Calculations on a (11-20) film of CdS (about 8 Å thick, with Te for the outermost S) with DFT-PBE yield an electron affinity of 3.86 eV.
With DFT-PBEsol, we obtain for the (001) facet of carobbiite (FK) (15.9 Å slab) a mean distance to the nearest neighbour of 2.632 Å, a distance between the film's outermost nuclei of 13.25 Å and a shortest distance between two atoms of 2.620 Å.
Calculations on CuZn (R-3m) with DFT-PBE yield a density of states within about 0.2 eV of the Fermi level of 0.272 states/eV per atom and a mean Fermi velocity of 11.51 10⁵ m/s.
Calculations on the (110) facet of half-Heusler MnNiSb (10.3 Å slab) with DFT (LDA) yield a net magnetic moment of 1.33 μB/atom.
With PET-OMAD-S (machine-learned potential), we obtain for the (11-20) surface of CsAsF6 (R-3) (3.7 Å film) a surface energy of 0.08 J/m2.
With r2SCAN+rVV10, we obtain for a sheet of Bi2Te2S (R-3m) (3 layers) a calculated smallest direct gap of 0.596 eV. Experimentally, bulk Bi2Te2S (R-3m) has a band gap of 0.22 eV (polycrystal, from the Seebeck coefficient against temperature).
With DFT-PBE, we obtain for CoCu₃ (Pm-3m) a net magnetic moment of 0.33 μB/atom.
Calculations on the (100) facet of Ag₃Sb (Pmmn) (4.9 Å slab) with r2SCAN+D4 yield a work function of 4.35 eV.
With DFT-PBEsol, we obtain for a (11-20)-cut slab of AgAl₃ (about 10 Å thick, with zinc in place of the outermost silver) a density of states within about 0.2 eV of the Fermi level of 0.453 states/eV per atom.
With DFT-PBE, we obtain for AlGa₃N₄ (P-43m) a density of 5.284 g/cm³, a mean distance to the nearest neighbour of 1.931 Å, a lattice constant a of 4.511 Å, a mean distance from Ga to its 4 nearest neighbours of 1.969 Å and a mean distance from Al to its 4 nearest neighbours of 1.908 Å.
Calculations on a neutral Co-on-Zn antisite in CoZnO3 (R-3) (40-atom cell) with DFT-PBE yield a net spin moment of the cell of 10.92 μB and a largest spin moment on one atom of 2.594 μB.
With DFT-PBE, we obtain for a neutral boron interstitial in MoN₂W (P3m1) (32-atom supercell, referenced to the pure elements) a formation energy of 4.29 eV.